Calculated properties

crystal & symmetry & case & functional & remark & VBM depth below vacuum [eV] & measured \\
\hline
Ba$_{2}$PSbSn (100) & P2$_{1}$/m & 22.1 Å thick & r2SCAN & - & 2.82 & - \\
ordered Ge$_{0.25}$Si$_{0.75}$ (001) & Pmmn & H-capped slab of thickness 21.9 Å & PBEsol & - & 4.63 & - \\
CsRbTe$_{3}$ (110) & Cmc2$_{1}$ & 13.7 Å thick & HSE06 & - & 4.37 & - \\
Li2H6PtO6 & P-3 & sheet, 1 layer & r²SCAN+D3(BJ) & - & 5.10 & - \\
Ca3VN3 & Cmcm & (001) surface, 10.0 Å film & HSE06 & - & 3.27 & - \\
BiCaNa$_{3}$Sb$_{2}$Sr$_{2}$ (010) & Amm2 & 20.9 Å thick & AM05 & - & 1.94 & - \\
Cd$_{2}$S$_{2}$TeZn (010) & Imm2 & 4.2 Å thick & r2SCAN & - & 5.12 & - \\
HfSn2Se6 & P-31m & sheet, 1 layer & LDA & - & 6.21 & - \\
Rb2NaRhCl6 & P-3m1 & (10-10) surface, 6.0 Å film & HSE06 & - & 6.48 & - \\
MgRbSb (100) & P4/nmm & 17.0 Å thick & WC & - & 3.37 & - \\
O$_{6}$Ta$_{2}$Ti (001) & P4$_{2}$/mnm & 4.4 Å thick & PBEsol & - & 4.54 & - \\
CdSe (100) & Pmmn & 6.5 Å thick & HISS & - & 6.59 & CdSe (P63mc): ionisation energy 6.62 eV (photoemission) \\
Cu$_{2}$HfS$_{2}$Se (001) & C2/m & 13.3 Å thick & r2SCAN & - & 4.60 & - \\
BiSbTe$_{3}$ & R3m & 2D sheet, 1L & rev-vdW-DF2 & - & 5.34 & - \\
ClH$_{2}$La & - & neutral La vacancy in a sheet, supercell of 72 atoms & HSE06 & doubtful: the cell's symmetry or starting geometry may have kept it from a lower structure & 5.48 & - \\
CdZn2Te3 & Imm2 & (010) surface, 19.7 Å film & r2SCAN & - & 5.44 & - \\
Ga$_{3}$InSSe$_{3}$ & - & 2D sheet & r²SCAN+rVV10 & - & 6.16 & - \\
ZrS2 & P21/m & (100) surface, 9.6 Å film & r²SCAN+rVV10 & - & 6.27 & ZrS2 (P-3m1): ionisation energy 6.9 eV (single crystal, (001) face, photoemission threshold) \\
Ba5P4 & Cmce & (001) surface, 4.2 Å film & PBEsol & - & 1.85 & - \\
MgSb$_{2}$Sn$_{2}$ (010) & Cmc2$_{1}$ & 8.6 Å thick & r²SCAN+SOC & - & 4.46 & - \\
Hg$_{3}$MgSeTe$_{3}$ (11$\bar{2}$0) & R3m & 9.1 Å thick & PBEsol & - & 5.21 & - \\
KRhF6 & R-3 & (11-20) surface, 3.7 Å film & HSE06 & - & 9.33 & - \\
HgNaSe (010) & C2/m & 8.0 Å thick & PBEsol & - & 4.90 & - \\
Pb$_{7}$Se$_{6}$Te (001) & C2/m & 9.6 Å thick & MVS & - & 4.67 & - \\